Simulation summary

Calculations on S substituting for N (site 1 of 2) in β-Si3N4 (P63/m) (1 in 16) with DFT-LDA yield a lattice constant a of 7.694 Å, a lattice constant c of 2.936 Å, a mean distance from the doped site to its 3 nearest neighbours of 2.134 Å and a change in volume per atom of 4.653 %.

With DFT (PBEsol), we obtain for Cu3N (Pm-3m) a lattice constant a of 3.773 Å. As measured, it has a = 3.817 Å (anti-ReO3).

Calculations on HfTi2VO8 (P2, no. 3) with DFT (PBEsol) yield a lattice constant a of 4.611 Å, a lattice constant b of 5.511 Å and a lattice constant c of 4.957 Å.

Calculations on CsCl-type AlRu with DFT (PBE) yield a lattice constant a of 3.003 Å, a density of 7.851 g/cm³, a mean distance to the nearest neighbour of 2.601 Å and a shortest distance between two atoms of 2.601 Å. As measured, it has a = 2.992 Å (diffraction) and a density of 7.95 g/cm³ (B2).

With DFT (r2SCAN), we obtain for Y2PCl3 (P4/mmm, no. 123) a lattice constant a of 5.534 Å and a lattice constant c of 5.284 Å.

Calculations on Cd2ZnSTe2 (Imm2, no. 44) with DFT-LDA yield a lattice constant a of 4.239 Å, a lattice constant b of 4.302 Å, a lattice constant c of 18.16 Å, a density of 5.791 g/cm³, a mean distance to the nearest neighbour of 2.565 Å and a mean distance from S to its 4 nearest neighbours of 2.465 Å.

With DFT (r2SCAN), we obtain for Ge2SiC3 (Cm, no. 8) a lattice constant a of 10.52 Å, a lattice constant b of 3.183 Å and a lattice constant c of 4.636 Å.

With DFT (r2SCAN), we obtain for ordered Ge0.5Si4.5C (P1, no. 1) a lattice constant a of 3.589 Å, a lattice constant b of 6.287 Å and a lattice constant c of 9.518 Å.